Calculated properties

Experiment gives unstrained C (diamond) a smallest direct gap of 7.3 eV (E0' transition). According to PBE0@PBE, BC8 C (-1.2% biaxial strain in the (110) plane) has a calculated minimum direct band gap of 4.212 eV.

At the HSE level, trigonal Ga2AlSb3 (P3m1, #156) shows a calculated minimum direct band gap of 0.622 eV.

According to PBE0@PBE, monoclinic PbGa2O4 (Cc, #9) (+1.5% biaxial strain in the (001) plane, other dimensions held) has a calculated minimum direct band gap of 5.640 eV.

As measured, unstrained SiO2 (P42/mnm) has an optical gap of 8.75 eV (single crystal, 290 K, optical absorption threshold). According to PBE0@PBE, high quartz (SiO2) (+0.5% biaxial strain in the (0001) plane) has a calculated minimum direct band gap of 8.418 eV.